Computed values

Ga4Zn2InMgBa2 (C222, No. 21), -1.5% biaxial strain in (001), no Poisson relaxation; TASK (remark: doubtful); electronic DOS in a window of about ±0.2 eV centered on the Fermi energy 0.356 states/eV per atom
NiAs-type ScTe (P63/mmc, No. 194), (11-20) plane strained biaxially by -1%; MACE-MPA-0 (machine-learned potential) (remark: without LO-TO splitting); highest Γ-point phonon frequency 191 cm⁻¹
W4Si3Ge5 (Imm2, No. 44); HISS+SOC; electronic DOS in a window of about ±0.4 eV centered on the Fermi energy 0.094 states/eV per atom
InMn2SbO6 (R3, No. 146), with the lattice vectors of Mg2InSbO6; r²SCAN; mean nearest-neighbor separation 1.994 angstrom; mean Mn-site bond distance (CN = 6) 2.173 angstrom
Sn3CuLa (I4mm, No. 107); vdW-DF-cx; calculated energy gap 0.0 eV
Ba2SSe (R-3m, No. 166); PET-OMAD-S (machine-learned potential) (remark: without LO-TO splitting); highest Γ-point phonon frequency 182 cm⁻¹
GaIn3N2As2 (Amm2, No. 38); GGA-PBEsol (remark: without LO-TO splitting); highest Γ-point phonon frequency 454 cm⁻¹
Al3Cu2PdZrSc2 (Amm2, No. 38); HSE (remark: doubtful: it relaxed to a cell whose proportions differ from the given one's by over 8%); electronic DOS in a window of about ±0.2 eV centered on the Fermi energy 0.373 states/eV per atom
InSeF (P63mc, No. 186); GGA-PBEsol (remark: without LO-TO splitting); highest Γ-point phonon frequency 253 cm⁻¹
PdLaP (F-43m, No. 216); GGA-PBEsol; atomic volume 22 Å3/atom
Mg3Ti4 (P6/mmm, No. 191); PET-MAD-S 1.6 (machine-learned potential); Voigt–Reuss–Hill shear modulus 26.74 GPa; VRH Young's modulus 71.97 GPa; C11 119.2 GPa; C12 60.12 GPa; C13 50.26 GPa; C33 141.2 GPa
CdZn2O3 (Immm, No. 71); r²SCAN; formation energy per atom -0.9 eV per atom
Ru2Si (P-62m, No. 189), with the lattice vectors of Co2Si; GGA-PBEsol (remark: without LO-TO splitting); highest Γ-point phonon frequency 662 cm⁻¹
PtSn2S6 (P-3m1, No. 164); rVV10; atomic volume 22 Å3/atom
wurtzite BN; non-SCC DFTB (tight binding); atomic volume 6 Å3/atom; vs measured: BN (F-43m): volume 5.91 Å³/atom (diffraction)
TiSSe (P63mc, No. 186); HSE06+D3(BJ) (remark: doubtful); calculated direct gap Eg,dir 0.706 eV